We ran HSE06 hybrid DFT on U<sub>2</sub>Cm<sub>3</sub>O<sub>10</sub> in Cm and found that its calculated bandgap energy is 2.19 eV.

When MgNp<sub>2</sub>Rb<sub>2</sub>Se<sub>6</sub> in C2/m is calculated with HSE06 hybrid DFT, the calculated bandgap energy is 2.53 eV.

We ran HSE06 hybrid DFT on MnO<sub>6</sub>SnTe in P321 and found that its calculated bandgap energy is 2.05 eV.

When Ba<sub>2</sub>SiTe<sub>4</sub> in P2<sub>1</sub>/m is calculated with HSE06 hybrid DFT, the calculated bandgap energy is 1.77 eV.

When Br<sub>6</sub>Cu<sub>2</sub>SnTl<sub>2</sub> in C2/m is calculated with HSE06 hybrid DFT, the calculated bandgap energy is 2.46 eV.

We ran r2SCAN meta-GGA on AuHf<sub>2</sub>Rh in P4/mmm and found that its calculated bandgap energy is 0.00 eV.

When ZrSnTe3 in Pnma is calculated with HSE06 hybrid DFT, the calculated bandgap energy is 0.62 eV.

When AlNOZn in Pmc2<sub>1</sub> is calculated with HSE06 hybrid DFT, the calculated bandgap energy is 3.44 eV.

When Tl2Np2ZrSe6 in C2/m is calculated with HSE06 hybrid DFT, the calculated bandgap energy is 1.09 eV.

We ran r2SCAN meta-GGA on AgHfPdTi in P4mm and found that its calculated bandgap energy is 0.00 eV.

We ran HSE06 hybrid DFT on RbEr(SO4)2 in P-3 (remark: 4f levels left out) and found that its calculated bandgap energy is 7.67 eV.

We ran HSE06 hybrid DFT on Li<sub>4</sub>MnO<sub>7</sub>Si<sub>2</sub> in Cc and found that its calculated bandgap energy is 5.06 eV.

When Tl2MnV2Te6 in C2/m is calculated with HSE06 hybrid DFT, the calculated bandgap energy is 0.00 eV.

We ran HSE06 hybrid DFT on O<sub>3</sub>VY in Imma and found that its calculated bandgap energy is 2.61 eV. Experiment gives O3VY (orthorhombic perovskite, G-type spin and C-type orbital order, Pnma) a band gap of 1.5 eV (single crystal, 10 K, reflectivity with Kramers-Kronig analysis).

We ran HSE06 hybrid DFT on CuPdTe<sub>2</sub> in C2/m and found that its calculated bandgap energy is 0.00 eV.

We ran HSE06 hybrid DFT on KMn(HSO4)(SO4)·2H2O in P1 and found that its calculated bandgap energy is 5.76 eV.

We ran HSE06 hybrid DFT on BrI<sub>6</sub>Nb<sub>3</sub>Se in P3m1 and found that its calculated bandgap energy is 1.19 eV.

We ran r2SCAN+U on CrO<sub>4</sub>Sc in Fddd and found that its calculated bandgap energy is 0.00 eV.

When As<sub>2</sub>CeO<sub>6</sub>Rb<sub>2</sub> in P-3m1 is calculated with HSE06 hybrid DFT, the calculated bandgap energy is 2.86 eV.

We ran HSE06 hybrid DFT on CaK<sub>2</sub>O<sub>6</sub>Pu in Fm-3m and found that its calculated bandgap energy is 2.45 eV.

We ran HSE06 hybrid DFT on K<sub>3</sub>O<sub>8</sub>Ta<sub>2</sub>Y in P-3m1 and found that its calculated bandgap energy is 5.86 eV.

We ran r2SCAN meta-GGA on CuGa<sub>5</sub>Pd<sub>6</sub> in P2/m and found that its calculated bandgap energy is 0.00 eV.

When CoSe<sub>3</sub>Y<sub>4</sub> in P2/c is calculated with HSE06 hybrid DFT, the calculated bandgap energy is 0.44 eV.

We ran HSE06 hybrid DFT on AlCaHSn in P3m1 and found that its calculated bandgap energy is 0.89 eV.

When half-Heusler AuMgSn is calculated with r2SCAN meta-GGA, the calculated bandgap energy is 0.00 eV.

We ran HSE06 hybrid DFT on K<sub>3</sub>O<sub>4</sub>Pt<sub>2</sub> in Cmcm and found that its calculated bandgap energy is 0.79 eV.

We ran r2SCAN+rVV10 on LiZnBr3 in P21/m and found that its calculated bandgap energy is 4.01 eV.

We ran HSE06 hybrid DFT on CrSiO2 in P2/c and found that its calculated bandgap energy is 0.00 eV.

When the cesium cadmium zinc chloride CsCdZnCl5 in C2/c is calculated with HSE06 hybrid DFT, the calculated bandgap energy is 4.74 eV.

When BaLaN<sub>4</sub>Tc in P2<sub>1</sub>/m is calculated with HSE06 hybrid DFT, the calculated bandgap energy is 2.84 eV.

When A15 trichromium silicide is calculated with r2SCAN meta-GGA, the calculated bandgap energy is 0.00 eV. Experimentally, Cr3Si (Pm-3n) has a band gap of 0 eV (A15, metallic, no gap).

We ran HSE06 hybrid DFT on LaNbO<sub>12</sub>P<sub>2</sub>S in Cc and found that its calculated bandgap energy is 4.02 eV.